Computed values

tetragonal lithium silver indium selenide (LiAgIn₂Se₄) (I4̄, tetragonal) was studied in PET-OMAD-S (machine-learned potential) (remark: without LO-TO splitting), where its highest Γ-point phonon frequency equals 336 cm^-1.

Within rigid-ion Morse (force field), tetragonal perovskite TiBaO₃ (remark: doubtful; without LO-TO splitting) is found to have a highest Γ-point phonon frequency of 643 cm^-1. As measured, it has a highest zone-centre phonon of 515 cm⁻¹ (single crystal, Raman).

SnGeSeTe (Pmm2) was studied in PET-MAD-S 1.6 (machine-learned potential) (remark: without LO-TO splitting), where its highest Γ-point phonon frequency equals 170 cm^-1.

rhombohedral Au-In-Bi compound Au₄InBi (R3, rhombohedral) (+1.5% uniaxial strain along [0001]) was studied in DFT-LDA (remark: without LO-TO splitting), where its highest Γ-point phonon frequency equals 215 cm^-1.

tetragonal PbCsBr₂Cl (P4/mmm, tetragonal) (-2% biaxial strain in the (110) plane) was studied in AM05 (remark: without LO-TO splitting), where its highest Γ-point phonon frequency equals 183 cm^-1.

Within DFT (PBEsol), wurtzite InSb (P63mc) (remark: without LO-TO splitting) is found to have a highest Γ-point phonon frequency of 175 cm^-1. Measurements on InSb (F-43m) find a highest zone-centre phonon of 184.8 cm⁻¹.

Within PET-OMat-S (machine-learned potential), tetragonal Co-Mn compound Co₂Mn (I4/mcm, tetragonal) (remark: without LO-TO splitting) is found to have a highest Γ-point phonon frequency of 333 cm^-1.

Within DFT (PBE), tetragonal iridium cobalt silicide (IrCoSi₄) (P4/mmm, tetragonal) (remark: without LO-TO splitting) is found to have a highest Γ-point phonon frequency of 392 cm^-1.

Hf3P2S3 (P-62m) was studied in PET-MAD-S 1.6 (machine-learned potential) (remark: without LO-TO splitting), where its highest Γ-point phonon frequency equals 403 cm^-1.

Within DFT (PBE), Li3Au (Fm-3m) (remark: without LO-TO splitting) is found to have a highest Γ-point phonon frequency of 364 cm^-1.

rhombohedral Cd-Zr-Bi compound CdZrBi₂ (R3̄m, rhombohedral) was studied in PET-OMat-S (machine-learned potential) (remark: without LO-TO splitting), where its highest Γ-point phonon frequency equals 169 cm^-1.

Within DFT (PBEsol), orthorhombic Nb-Al-Co-Ni compound NbAlCoNi (Pmmm, orthorhombic) (on the lattice of NbRuCoNi) (remark: without LO-TO splitting) is found to have a highest Γ-point phonon frequency of 433 cm^-1.

Within DFT (PBEsol), cubic BAs (remark: without LO-TO splitting) is found to have a highest Γ-point phonon frequency of 691 cm^-1. When BAs (F-43m) is measured, the highest zone-centre phonon is 698 cm⁻¹ (zinc blende, single crystal, 294 K, Raman spectroscopy).

trigonal ZnCdSSe (P3m1, trigonal) (+3.6% uniaxial strain along [0001]) was studied in DFT (PBEsol) (remark: without LO-TO splitting), where its highest Γ-point phonon frequency equals 264 cm^-1.

Within DFT (PBE), GeSi7 (P-43m) (-3.6% biaxial strain in the (001) plane) (remark: without LO-TO splitting) is found to have a highest Γ-point phonon frequency of 517 cm^-1.

trigonal Ga₃AlSr₄Si₄H₄ (P3m1, trigonal) was studied in DFT (PBEsol) (remark: without LO-TO splitting), where its highest Γ-point phonon frequency equals 1213 cm^-1.